{"formula": "Co2PdAl3", "sg": "P4/mmm", "xc": "MACE-MPA-0 (machine-learned potential)", "bulk modulus B_0 [GPa]": 179}
{"formula": "Ba3MgO", "sg": "Pm-3m", "xc": "WC", "DOS near E_F (about ±0.2 eV) [states/eV per atom]": 1.012}
{"formula": "LaCu2BiO2S2", "sg": "P4mm", "case": "on the lattice of LaCu2BiO2Se2", "xc": "hybrid DFT (HSE06)", "min. optical phonon freq. at Γ (imag. as negative) [1/cm]": -25.08}
{"formula": "ZrPtGa", "sg": "P63/mmc", "case": "+1.5% uniaxial strain along [11-20]", "xc": "DFT (PBEsol)", "DOS near E_F (about ±0.2 eV) [states/eV per atom]": 0.518, "longitudinal stress in uniaxial tension (+) or compression (−) [GPa]": 3.158}
{"formula": "L12 trinickel silicide", "xc": "DFT (PBEsol)", "volume [Å³ per atom]": 10.4}
{"formula": "In2Ga3BAs6", "sg": "Pmm2", "xc": "DFT (PBEsol)", "heat of formation [eV per atom]": -0.09}
{"formula": "FeNiCu2", "sg": "P4mm", "xc": "hybrid DFT (HSE06)", "DOS near E_F (about ±0.2 eV) [states/eV per atom]": 0.330, "spin polarisation near the Fermi level [%]": -39.30, "largest on-site spin moment [μB]": 3.255}
{"formula": "Nb4W", "sg": "I4/m", "xc": "HSE12", "calculated band gap [eV]": 0.00}
{"formula": "Al2AsSb", "sg": "P3m1", "case": "+0.5% biaxial strain in the (0001) plane", "xc": "r2SCAN+rVV10", "volume [Å³ per atom]": 26.1}
{"formula": "Nb2Si", "sg": "I4/mcm", "xc": "WC", "DOS near E_F (about ±0.2 eV) [states/eV per atom]": 0.688}
{"formula": "Zr2AlC", "sg": "R-3m", "xc": "DFT (LDA)", "volume [Å³ per atom]": 16.5}
{"formula": "CdRhNiPb", "sg": "F-43m", "xc": "DFT (PBEsol)", "DOS near E_F (about ±0.2 eV) [states/eV per atom]": 0.815, "average v_F [10⁵ m/s]": 4.281}
{"formula": "CoNiTe2O2", "sg": "P4mm", "xc": "TASK", "DOS near E_F (about ±0.2 eV) [states/eV per atom]": 0.539, "spin polarisation near the Fermi level [%]": -7.61, "largest on-site spin moment [μB]": 2.443}
{"formula": "Mg5Se3Te2", "sg": "R3m", "xc": "hybrid DFT (HSE06)", "volume [Å³ per atom]": 29.2}
{"formula": "Ag3CuCl4", "sg": "I-42m", "case": "+3.6% biaxial strain in the (100) plane", "xc": "GFN1-xTB (tight binding)", "strain energy per atom [meV atom⁻¹]": 4.547, "average in-plane stress (tensile positive) [GPa]": 0.833}
{"formula": "magnesium scandium selenide", "sg": "R-3m", "xc": "rVV10", "calculated minimum direct energy gap [eV]": 1.813, "experiment": "MgSc2Se4 (Fd-3m): band gap = 2.3 eV (powder, optical absorption)"}